Ho8Cr7O28(PO4) in I222 was studied in r2SCAN+U (remark: 4f levels left out), where its calculated band gap Eg equals 0.4 eV. NaSr2Ta3O9 in P-3m1 was studied in r2SCAN, where its density ρ equals 7.63 g/cm³, its signed distance to the hull of all other phases (positive above) equals 26 meV per atom, its crystal binding energy relative to isolated atoms equals 6.68 eV per atom and its electronic DOS g(EF) equals 0.19 per eV per atom. a (11-26)-oriented Pr2Rh3Ge surface in R-3m was studied in r2SCAN, where its surface energy γ equals 1.4 J/m². Al2Te3 in Cc was studied in r2SCAN, where its V/N equals 33 Å3/atom. Within r2SCAN, Cu54Ag18F in P4mm (treated as non-magnetic) is found to have an E_f of 0.0 eV per atom. olivine-type Mn2SiS4 was studied in HSE06, where its calculated band gap Eg equals 2.5 eV. Within HSE06, alpha-SrTa2O6 is found to have a V/N of 13 Å3/atom. Experimentally, it has a volume of 13.12 Å³/atom (diffraction). Within r2SCAN+rVV10, Rb2MgBr4 in I4/mmm is found to have a G-modulus of 9 GPa and an E-modulus of 24 GPa. Within r2SCAN, Pt3V(SO4)4 in P-1 (remark: the magnetic order is undecided) is found to have a maximum local magnetic moment of 2.13 Bohr magnetons and a spontaneous magnetization of 0.10 T. Within r2SCAN+U+rVV10, CoMoTeO6 in P21212 is found to have an E_f of -1.5 eV per atom. BaYCuTe3 in Cmcm was studied in r2SCAN, where its magnetic moment per atom equals 0.0 μ_B/atom. Within HSE06, SrZrTeO6 in P312 is found to have a calculated band gap Eg of 4.6 eV. Within r2SCAN, Er2NiCu in Amm2 is found to have a G-modulus of 28 GPa and an E-modulus of 75 GPa. Interstitial S in Zr2BN in Cmcm was studied in r2SCAN (remark: with the framework broken), where its single-atom sulfur binding energy in the host equals -1.60 eV. Within r2SCAN, β-La2WO6 in P212121 is found to have an E_f of -3.3 eV per atom. When La2WO6 (phase not stated) is measured, the formation enthalpy is -2807 kJ/mol. Ba2YInTe5 in Cmc21 was studied in HSE06, where its magnetic moment per atom equals 0.0 μ_B/atom. a (001)-oriented Ba16HfZr12Ti3O48 surface in I4mm was studied in r2SCAN, where its surface energy γ equals 1.2 J/m². Cu2CdSiTe2Se2 in C2 was studied in r2SCAN+rVV10, where its magnetic moment per atom equals 0.0 μ_B/atom. Within r2SCAN, Cu3AsSeS3 in Cm is found to have a ΔE for the lowest-energy site swap of two unlike atoms of 1.25 eV. Within r2SCAN+rVV10, CrNbTe5 in P21/m is found to have a magnetic moment per atom of 0.0 μ_B/atom. Within r2SCAN+rVV10, Ni2CrTe3 in P21/m is found to have a density ρ of 6.93 g/cm³, a signed distance to the hull of all other phases (positive above) of 54 meV per atom, a crystal binding energy relative to isolated atoms of 3.75 eV per atom and an electronic DOS g(EF) of 0.42 per eV per atom. a (110)-oriented Ta18HgGe11 surface in C2 was studied in r2SCAN, where its surface energy γ equals 1.6 J/m². Within r2SCAN+rVV10, a (010)-oriented β-NaFeO2-type ZnGeN2 surface is found to have a VBM depth below vacuum (semi-local functional) of 6.33 eV and an E_vac − E_CBM (semilocal DFT) of 4.03 eV. Zr2Se in Pnma was studied in r2SCAN, where its bulk modulus equals 125 GPa. Ba3Y4O9 in R32 was studied in r2SCAN, where its elongation of the equilibrium morphology equals 1.05, its equilibrium morphology flatness equals 1, its relative area of the most exposed facet family in the Wulff construction equals 49 %, its weighted surface energy of the Wulff shape equals 0.95 J/m², its energy of formation for a particle 5 nanometres in size equals -3.326 eV per atom and its sphericity of the Wulff shape equals 0.92. Within r2SCAN, YIn(BO3)2 in R-3 is found to have an ion-clamped dielectric constant (r²SCAN) of 3.30. Within r2SCAN, MoGe2 in P6222 is found to have a density ρ of 8.87 g/cm³, a signed distance to the hull of all other phases (positive above) of 94 meV per atom, a crystal binding energy relative to isolated atoms of 4.50 eV per atom and an electronic DOS g(EF) of 0.07 per eV per atom. When MoGe2 (β, MoSi2 type, I4/mmm) is measured, the density is 8.91 g/cm³ (calculated from X-ray cell). Within r2SCAN, Sc16OsW15N48 in P1 is found to have a magnetic moment per atom of 0.0 μ_B/atom. HfNbB4 in Immm was studied in r2SCAN, where its magnetic moment per atom equals 0.0 μ_B/atom. Ca2ZnP2 in Cmc21 was studied in HSE06, where its calculated band gap Eg equals 1.7 eV. Within the study of adsorption in HSE06+D4 (starting from r2SCAN's structures), a (010)-oriented Cu2ZnGeSe2S2 surface in Pmn21 is found to have an E_ads(H) from HSE06+D4 of 1.11 eV. a (01-12)-oriented Li4Ag4In surface in P-3m1 was studied in r2SCAN, where its surface energy γ equals 0.8 J/m².